Ca3Sc2Ni13 (No. 166) by GGA-PBE → volume 14.1 Å³/atom
CaNiO2 (No. 123), under 12 GPa pressure by LDA → density of states within about 0.2 eV of the Fermi level 0.691 states/eV per atom, mean Fermi velocity 2.195 10⁵ m/s, largest spin moment on one atom 0.173 μB
Sr2TeCl2 (No. 164) by HSE06+D3(BJ) → volume 30.6 Å³/atom
TeSO4 (No. 15) by rev-vdW-DF2 → energy of formation -1.11 eV/atom
C5H5NO3S (No. 14), under 4 GPa pressure by r2SCAN+rVV10 → volume 8.3 Å³/atom; vs lab value: C5H5NO3S (P21/c) at ambient pressure: volume = 10.26 Å³/atom (298 K, diffraction)
ZrMnNi6 (No. 123) by r2SCAN+rVV10 → energy of formation -0.28 eV/atom
MgY2Se4 (I-4) by PBEsol0 → calculated smallest direct gap 4.059 eV
C18H4Cl4As4S4 (No. 2), -1.5% strain applied along the [001] axis by HSE06+D3(BJ) → calculated smallest direct gap 1.523 eV
V2WSi6 (No. 21) by MACE-MPA-0 (machine-learned potential) → energy of formation -0.44 eV/atom
C8H5ClN2O6 (No. 2) by r2SCAN+D3(BJ) → calculated smallest direct gap 2.837 eV
ZrTeFI (No. 1) by rVV10 → volume 25.8 Å³/atom
Pb2NbTaO6 (No. 123), under 12 GPa pressure by PBEsol+DMFT → largest lasting moment of a d shell in the paramagnet 0.284 μB, largest instantaneous moment of a d shell 1.524 μB, mass enhancement of the quasiparticles 1.152